compound; symmetry; system; theory; remark; result; observed
Pb8SeS7; -; sheet; revTPSS; -; CBM effective mass 0.16 m₀; -
Al₄TeSeS₂; -; neutral sulfur monovacancy (site 2 of 2) in a sheet, calculated in a cell of 32 atoms; HSE06@PBE; -; "computed largest gap near EF 1.690 eV; computed energy gap between occupied and unoccupied states 1.690 eV"; -
In2AlAs3; I-4m2; (100) surface, 10.5 Å film; LDA; doubtful: it includes the strain energy of another functional's geometry; surface energy σ 0.72 J/m²; -
M-YTaO4; C2/c; -; PBE; -; "lattice parameter a 7.029 Å; lattice parameter b 11.07 Å; lattice constant c 5.095 Å"; b = 10.931 Å (powder X-ray diffraction, on the paper's own axes)
Ni4GeSi; -; (010) film, about 10 Å thick (on the ordered crystal's own axes), with Pt for the outermost Ge; LDA; -; workfunction 5.26 eV; -
Al₂Ga₄P₅N; C2; -; PBEsol; -; E_f -0.46 eV/atom; -
NiPtCo; P4/nmm; -; SevenNet-0 (machine-learned potential); -; "GH 59.00 GPa; E_Hill 164.2 GPa; C11 347.5 GPa; C12 190.7 GPa; C13 234.7 GPa; C33 264.9 GPa"; -
AlGaAsSb; R3m; arsenic-site silicon, +0.8% biaxial strain in the (0001) plane (indexed on the ordered cell), 1 in 7; PET-OMAD-S (machine-learned potential); -; ΔE_sub 1.26 eV; -
1T-HfS₂; P3̄m1; 2D form, thickness 1 layer; HSE06; -; computed minimum direct energy gap 2.994 eV; -
double perovskite MoMnBa₂O₆; -; barium-site rubidium, 25% Rb-doped; HSE06; -; "net μ_spin per cell 8.999 μB; maximum local spin moment 4.218 μB"; -
hcp Sc; P6₃/mmc; substitutional titanium dopant, substitution level 1/36; revPBE; -; density of states within about 0.4 eV of the Fermi energy 1.677 states/eV per atom; -
HfTi3N4; C2/m; -; PW91; -; density of states within about 0.2 eV of the Fermi energy 0.423 states/eV per atom; -
RbCsSb₂O₆; Fm3̄m; -; PBEsol; -; "polycrystalline shear wave velocity 3.852 km s⁻¹; Debye temperature from elastic wave velocities 528.9 K"; -
PbCdNa₂; F4̄3m; (110) surface, 5.3 Å thick film; PBE; -; surface energy σ 0.28 J/m²; -
wulfenite (PbMoO4); I41/a; (001) surface, 6.2 Å film; RPBE; doubtful: it includes the strain energy of another functional's geometry; surface energy σ 0.14 J/m²; -
tetragonal ZrSrO₃; I4/mcm; -; SevenNet-l3i5+D3(BJ) (machine-learned potential); -; E_f -3.32 eV/atom; ZrSrO3 (Pnma): formation enthalpy -1767.3 kJ/mol, or -3.6634 eV/atom (298 K)
SnGeTe₂; Cm; (010) surface, 4.3 Å thick film; PBE; -; computed band gap 0.64 eV; -
YScN2; C2/m; (010) surface, 5.0 Å film; PBEsol; -; electron affinity 2.92 eV; -
MgGaAlO4; Imma; neutral Al-on-Ga antisite, 28-atom cell; PBE0@PBE; -; "computed largest gap near EF 6.657 eV; computed energy gap between occupied and unoccupied states 6.657 eV"; -
NiCoMg₄; C222; -; PBEsol; -; "density of states within about 0.4 eV of the Fermi energy 0.727 states/eV per atom; DOS spin polarization near EF -32.42 %; maximum local spin moment 0.813 μB; excess enthalpy over a mechanical mixture of P6222 Mg₂Ni and P6222 Mg₂Co 24.01 meV atom⁻¹"; -
AlGaO₃; R32; gallium-site zinc, substitution level 1/8; mBJ; -; "net μ_spin per cell 1 μB; maximum local spin moment 0.129 μB"; -
NiPdCoFe₃; Amm2; (010) surface, 3.6 Å thick film; PBEsol; -; workfunction 4.52 eV; -
Mg2CdZn3O6; Cm; Li substituting for Mg (site 2 of 2), 1 in 6; PBEsol; -; "computed largest gap near EF 1.240 eV; computed energy gap between occupied and unoccupied states 0.000 eV"; -
PtS₂; P3̄m1; -; PBE+D3(BJ); -; V/N 17.2 Å³ per atom; volume 18.26 Å³/atom (diffraction)
Ti₂ZrHfN₄; I4̄m2; titanium-site vanadium (site 1 of 2), substitution level 1/8; r2SCAN; -; "density of states within about 0.4 eV of the Fermi energy 0.380 states/eV per atom; DOS spin polarization near EF -0.82 %; net μ_spin per cell 1.375 μB; maximum local spin moment 1.609 μB"; -
Al₂Ni; P3̄m1; neutral aluminum monovacancy, calculated in a cell of 27 atoms; r²SCAN+rVV10; -; density of states within about 0.4 eV of the Fermi energy 0.432 states/eV per atom; -
SnSi₂Ge₃; Pmn2₁; -; HSE06; -; computed minimum direct energy gap 0.596 eV; -
B₄P₃N; Pm3̄m; -; r2SCAN; -; density of states within about 0.4 eV of the Fermi energy 0.277 states/eV per atom; -
ZrHfO₄; Cmmm; -; PBE; -; computed minimum direct energy gap 3.588 eV; -
CuNiCo; C2/m; -; PBEsol; -; "density of states within about 0.2 eV of the Fermi energy 0.910 states/eV per atom; DOS spin polarization near EF -64.28 %; maximum local spin moment 1.730 μB"; -
SnPdCu₂; P2₁/m; (010) surface, 8.8 Å thick film; r2SCAN; -; surface energy σ 1.02 J/m²; -
In2GaAs3; Imm2; (010) surface, 12.6 Å film; HSE06; -; electron affinity 3.92 eV; -